Simulation summary

[MS0] GaInCu₂O₄ (P6̄m2): mean electron mass = 0.52 m_e
[LDA] KZrF5 (Immm): volume = 18.8 Å³/atom; vs observed: KZrF5 (P-1): volume = 13.64 Å³/atom (293 K, diffraction)
[PET-OMAD-S (machine-learned potential)] Zn₂CdSeTe₂ (I4̄m2): volume = 28.0 Å³/atom
[WC] GaAl2P3 (P3m1): volume = 20.6 Å³/atom